{"compound": "TiO2(B)", "measured": "TiO2 (P42/mnm): volume = 10.41 Å³/atom (diffraction)", "method": "r²SCAN", "volume [Å³ per atom]": 12.0}
{"compound": "CuAu-I ordered In0.5Ga0.5As", "method": "r²SCAN", "volume [Å³ per atom]": 25.5}
{"compound": "ordered WS0.25Se1.75", "space_group": "P3m1", "system": "under biaxial strain of +1% in the (0001) plane", "method": "PET-OMAD-S+D3(BJ) (machine-learned potential)", "volume [Å³ per atom]": 18.8}
{"compound": "CaCdZnSb2", "space_group": "P3m1", "system": "under biaxial strain of -2% in the (0001) plane", "method": "GGA-PBE", "volume [Å³ per atom]": 27.3}
{"compound": "HfTe2", "space_group": "P63mc", "method": "optB88-vdW", "volume [Å³ per atom]": 32.2}
{"compound": "Ga4GeTe7", "space_group": "P-3m1", "method": "r2SCAN+rVV10", "volume [Å³ per atom]": 27.3}
{"compound": "InS", "space_group": "Pm-3m", "measured": "InS (Pnnm): volume = 23.29 Å³/atom (diffraction)", "method": "PET-MAD-S 1.6 (machine-learned potential)", "volume [Å³ per atom]": 20.6}
{"compound": "Ga3P2As", "space_group": "P3m1", "system": "uniaxially strained by +0.75% along [0001]", "method": "GGA-PBEsol", "volume [Å³ per atom]": 21.5}
{"compound": "Al7PAs6", "space_group": "Imm2", "system": "under biaxial strain of -1% in the (001) plane", "method": "GGA-PBE", "volume [Å³ per atom]": 22.9}
{"compound": "MgZn5O6", "space_group": "R3", "system": "+3% biaxial strain in the (10-10) plane", "method": "MACE-MPA-0+D3(BJ) (machine-learned potential)", "volume [Å³ per atom]": 12.4}
{"compound": "Ba2TiSnO6", "space_group": "P4/mmm", "system": "under biaxial strain of -0.5% in the (001) plane", "method": "CHGNet 0.3.0 (machine-learned potential)", "volume [Å³ per atom]": 13.8}
{"compound": "Sn3ZnS4", "space_group": "P3m1", "method": "r²SCAN", "volume [Å³ per atom]": 30.6}